First-principles data

Cu2BrI [P3m1, trigonal], using the Cu2ClI cell parameters by HSE03 → computed band gap 2.02 eV
C15 Au2Na, uniaxially strained by +1.5% along [110] by PET-OMAD-S (machine-learned potential) → volume 19.8 Å³ per atom [experiment: unstrained Au2Na (Fd-3m): volume 20.16 Å³/atom (diffraction)]
copper tin oxide CuSnO2, atomically thin sheet by LDA → density of states within about 0.2 eV of the Fermi level 0.236 states/eV per atom, mean in-plane Young's modulus of the sheet 63.97 N/m
orthorhombic calcium chloride [Pnnm, orthorhombic] by HSE06@PBE → computed band gap 7.20 eV [experiment: band gap 10.5 eV (single crystal, XPS and quantum yield)]
cristobalite-type boron phosphate by PBE (remark: doubtful) → hole mass (harmonic mean over directions) 3.858 m_e
VTiO3 [Pm-3m], at 4 GPa by LDA → volume 10.4 Å³ per atom
LiAlGe [F-43m] by MACE-MPA-0 (machine-learned potential) → bulk modulus 57 GPa
GeSi3 [P3m1, trigonal], (0001)-plane biaxial strain: +2.4% by PBEsol (remark: doubtful: the gap is so narrow that the bands may be inverted) → mean electron effective mass 0.12 electron masses
Mo4SSeTe6 [Pm, monoclinic], uniaxially strained by -0.75% along [010] by rev-vdW-DF2 → lattice constant a 5.988 Å, lattice constant b 3.431 Å, lattice constant c 13.89 Å, density 7.337 g/cm³, mean distance to the nearest neighbour 2.604 Å, shortest distance from S to its first shell of neighbours 2.418 Å
niobium tantalum carbide NbTa5C6 [P-3m1, trigonal] by PET-OMAD-S (machine-learned potential) (remark: without LO-TO splitting) → highest zone-center phonon frequency 695 cm⁻¹
InGa7S8 [P3m1] by LDA → hole mass (harmonic mean over directions) 0.351 m_e
In7AlP7As [Pm, monoclinic], (001)-plane biaxial strain: +1.5% by LAK → computed smallest direct gap 1.475 eV
MoPF [P-6m2] by PBE+D3(BJ) → density 5.555 g/cm³, mean distance to the nearest neighbour 2.379 Å, lattice constant a 2.816 Å, lattice constant c 12.71 Å, mean distance from the P site to its 9 nearest neighbours 2.714 Å
κ-carbide Fe3AlC, -2.25% biaxial strain parallel to (110), zero out-of-plane strain by PBE → density of states within about 0.2 eV of the Fermi level 0.859 states/eV per atom, spin polarisation near the Fermi level -60.87 %, largest spin moment on one atom 1.062 μB
PSe [P-3m1, trigonal], uniaxially strained by +0.75% along [11-20] by PBE+D3(BJ) → mean transverse strain -0.276 %
cubic Rb2SiF6 [Fm-3m] by HSE06 → computed smallest direct gap 9.135 eV
Zr2TiGeO8 [Cm, monoclinic] by r²SCAN (remark: doubtful) → mean electron effective mass 8.14 electron masses
Cd3SSe2 [Imm2, orthorhombic] by LDA → formation energy -0.57 eV per atom
WMoS2Se2 [Pm, monoclinic], (001)-plane biaxial strain: -4.5% by PBE+D3(BJ) → longest distance from W to its first shell of neighbours 2.514 Å, strain normal to the (001) plane 2.507 %
potassium trifluorozincate fluoroperovskite, uniaxially strained by -2.4% along [001] by r²SCAN → lowest optical phonon at the zone centre (negative if imaginary) 133.9 cm⁻¹, mean electronic relative permittivity 2.275, long-wavelength refractive index (mean over directions) 1.508, birefringence (extraordinary less ordinary index) -0.002 [experiment: unstrained KZnF3 (Pm-3m): electronic permittivity 2.17 (single crystal, infrared reflectivity at room temperature), refractive index 1.53 (at 589 nm)]
MnBiSbSe4, sheet by PBEsol → electron affinity 4.55 eV
CdZrN2 [R-3m] by PBE → bulk modulus 168 GPa
Ge2SbGaS5 [P3m1, trigonal] by LDA → computed band gap 0.24 eV
hexagonal tungsten carbide [P-6m2, hexagonal], pressurized to 8 GPa by PBE → resistivity times mean free path, ρλ (along c) 28.81 10⁻¹⁶ Ω m²